| Compound | Symmetry | System | Theory | Remark | Result | expt. |
|---|---|---|---|---|---|---|
| PtCuAl₃ | P3m1, trigonal | fixed NiCuAl₃ cell | PBEsol | - | electrical resistivity at 300 K 7 μΩ·cm | - |
| LiBC (lithium borocarbide) | P6₃/mmc, hexagonal | - | HSE06@PBE | - | calculated minimum vertical band gap 1.949 eV | - |
| Ta₂VWC₂ | P3m1, trigonal | - | revPBE | - | mean atomic volume 13 A^3/atom | - |
| SrMg₂Sb₂ | P3̄m1, trigonal | fixed CaMg₂Sb₂ cell | PBEsol | - | effective mass of electrons 0.29 m_e | - |
| AuGaO₂ | R3̄m, rhombohedral | - | LDA | - | density of electronic states g(E) within roughly 0.2 eV on either side of the Fermi level 0.082 states/eV per atom | - |
| cubic lead fluoride | - | - | r2SCAN | - | calculated minimum vertical band gap 5.004 eV | band gap = 5.0 eV (CaF2 type, approximate) |
| wurtzite AlN | P63mc | - | LAK | - | mean atomic volume 10 A^3/atom | volume = 10.43 Å³/atom (diffraction) |
| Mo3Cu | Pm-3m | - | PET-OMAD-S (machine-learned potential) | - | G_VRH 59.27 GPa; Hill Young's modulus E_H 163.8 GPa; single-crystal elastic constant C11 257.7 GPa; single-crystal elastic constant C12 218.6 GPa; single-crystal elastic constant C44 119.0 GPa; polycrystalline Poisson's ratio ν (Hill average) 0.382 | - |
| YAl₂Si₂ | P3̄m1, trigonal | - | PET-OMAD-S (machine-learned potential) | - | single-crystal elastic constant C44 53.18 GPa; polycrystalline Poisson's ratio ν (Hill average) 0.298; longitudinal sound speed in the polycrystalline material 6.220 km s⁻¹; transverse elastic wave velocity in the polycrystal 3.335 km s⁻¹; elastic-constant Debye temperature T_D 411.3 K | Debye temperature = 390 K (CaAl2Si2 type, polycrystal, calorimetric, trace of Al impurity, relaxation calorimetry) |
| wurtzite magnesium telluride | - | - | PBEsol | without LO-TO splitting | top zone-centre optical mode 261 cm-1 | - |
| ordered Hg₀.₅Cd₀.₅Se₀.₅Te₀.₅ | Pmm2, orthorhombic | - | PBEsol | - | B_0 46 GPa | - |
| TiRuPtSi₂ | I4̄m2, tetragonal | - | r2SCAN | without LO-TO splitting | top zone-centre optical mode 580 cm-1 | - |
| zinc-blende ZnSe | F-43m | - | r²SCAN+rVV10 | - | mean atomic volume 22 A^3/atom | volume = 22.55 Å³/atom (diffraction) |
| MoCoNiCu | I-4m2 | - | PET-OMat-S (machine-learned potential) | - | ΔH_f 0.1 eV per atom | - |
| LiAg | P4/mmm, tetragonal | - | PBE | - | mean atomic volume 16 A^3/atom | LiAg (Pm-3m): volume = 15.90 Å³/atom (diffraction) |
| K₂CdCl₄ | I4/mmm, tetragonal | - | r2SCAN | - | mean atomic volume 30 A^3/atom | - |